Calculated properties

Zr2TiTe2 (space group Cmcm) | r²SCAN+D3(BJ)-ATM | V/N: 25 Å3/atom
SnS2 (space group P42/nmc) | r²SCAN+D3(BJ) (remark: without LO-TO splitting) | maximum zone-center phonon frequency (no LO-TO splitting): 389 cm⁻¹; vs measured: SnS2 (P-3m1): highest zone-centre phonon = 339 cm⁻¹ (single crystal, room-temperature far-infrared reflectivity)
Ni2AuCd (space group P4/mmm) | PBEsol (remark: without LO-TO splitting) | maximum zone-center phonon frequency (no LO-TO splitting): 231 cm⁻¹
TaFeNi2 (space group I4/mmm) | r²SCAN+rVV10 | near-Fermi-level density of states (DOS, window half-width ≈ 0.4 eV): 0.598 states/eV per atom | spin polarisation of the electronic states near the Fermi level: -45.40 % | highest spin magnetic moment among all atomic sites: 2.420 Bohr magnetons
Pt2AuMg3 (space group P4/mmm), at 3 GPa | CHGNet 0.3.0 (machine-learned potential) (remark: doubtful: it relaxed to a cell whose proportions differ from the given one's by over 8%; without LO-TO splitting) | maximum zone-center phonon frequency (no LO-TO splitting): 218 cm⁻¹
AuCuGa2O4 (space group P-6m2), at 8 GPa | MACE-MPA-0 (machine-learned potential) (remark: without LO-TO splitting) | maximum zone-center phonon frequency (no LO-TO splitting): 682 cm⁻¹
CaHgO2 (space group R-3m), +1.5% uniaxial strain along [11-20] | PBEsol | V/N: 17 Å3/atom
L12 FePd3, at 10 GPa | HSE06 | magnetic moment per atom: 1.2 Bohr magnetons per atom; vs measured: FePd3 (Cu3Au type, Pm-3m) at ambient pressure: saturation moment per atom = 1.06 μB (300 K)
Ag2SbS3 (space group Imm2) | r2SCAN | Debye temperature from elastic wave velocities: 160.6 K
Co2B (space group I4/mcm) | PBEsol+DMFT | largest local d moment surviving at long times in the paramagnet: 0.459 Bohr magnetons | highest instantaneous on-site magnetic moment of the d electrons: 1.493 Bohr magnetons | QP mass enhancement: 1.776
SrAu2AgZn2 (space group C2/m) | TM | near-Fermi-level density of states (DOS, window half-width ≈ 0.4 eV): 0.375 states/eV per atom
ZrTaC2 (space group P4mm) | PBEsol | room-temperature resistivity: 22 micro-ohm cm
WVCSi (space group Pmm2) | PET-MAD-S 1.6 (machine-learned potential) | bulk modulus: 220 GPa
Ni2PtMn (space group P4/mmm) | r2SCAN | magnetic moment per atom: 1.4 Bohr magnetons per atom
BaLaZn2Sb2 (space group P-3m1) | r2SCAN | density ρ: 6.294 g/cm³ | nearest-neighbor distance averaged over all atoms: 2.905 Å | lattice parameter a: 4.475 Å | c lattice constant: 9.897 Å | mean distance between the zinc site and the 3 closest atoms: 2.688 Å
CaNi4AsP2 (space group P4/mmm) | PET-OMat-S (machine-learned potential) | bulk modulus: 125 GPa
VWMo2Si8 (space group Pmmm) | LDA | near-Fermi-level density of states (DOS, window half-width ≈ 0.4 eV): 0.259 states/eV per atom
Mg4TeSe3 (space group Pm-3m), -2% biaxial strain in the (111) plane | PET-OMat-S (machine-learned potential) | elastic strain energy: 6.802 meV/atom | mean biaxial stress (tension positive): -2.504 GPa
Co4Ga3Ge (space group P4/mmm) | r²SCAN+rVV10 | magnetic moment per atom: 0.3 Bohr magnetons per atom
RbAuF6 (space group R-3m), on the lattice of CsAuF6 | optPBE-vdW (remark: without LO-TO splitting) | maximum zone-center phonon frequency (no LO-TO splitting): 579 cm⁻¹
Ni5Pb (space group Cmmm) | rev-vdW-DF2 | near-Fermi-level density of states (DOS, window half-width ≈ 0.2 eV): 1.522 states/eV per atom | spin polarisation of the electronic states near the Fermi level: -21.34 % | highest spin magnetic moment among all atomic sites: 0.125 Bohr magnetons
Sc2Se3 (space group Pnma), +3% biaxial strain in the (001) plane | SevenNet-0 (machine-learned potential) | V/N: 22 Å3/atom
Mg2ZnCdHf2O8 (space group Imm2) | PBEsol | electron effective mass m*: 0.33 m_e
Sc2HfRu2 (space group P-3m1) | PBEsol | theoretical band gap: 0.0 eV
Mo2GaC MAX phase | rSCAN (remark: doubtful: it includes the strain energy of another functional's geometry) | E_f: -0.2 eV/atom
TaTiSi (space group P-62m), on the lattice of ZrTiSi | PBEsol | theoretical band gap: 0.0 eV
Zr2TiNb6 (space group Fmmm), at 3 GPa | r2SCAN | near-Fermi-level density of states (DOS, window half-width ≈ 0.2 eV): 1.491 states/eV per atom
NiSn2 (space group Pnnm) | HSE06 (remark: doubtful: it relaxed to a cell whose proportions differ from the given one's by over 8%) | E_f: -0.1 eV/atom
PdIn2 (space group Fm-3m) | PBEsol | second-order elastic constant C44: 28.93 GPa | Poisson's ratio (Hill): 0.363 | polycrystalline longitudinal elastic wave velocity vl: 3.839 km s⁻¹ | S-wave velocity of the polycrystalline material: 1.778 km s⁻¹ | Debye temperature from elastic wave velocities: 214.7 K
Y4CS2 (space group Cmmm) | HSE06 | V/N: 22 Å3/atom
Gd3ScC (space group Pm-3m), on the lattice of Gd3ScO | r2SCAN (remark: doubtful) | magnetic moment per atom: 4.8 Bohr magnetons per atom
SrRhFeB2 (space group I-4m2) | HSE06 (remark: doubtful: a missing or small moment may come from starting with too little spin, or none) | near-Fermi-level density of states (DOS, window half-width ≈ 0.2 eV): 0.187 states/eV per atom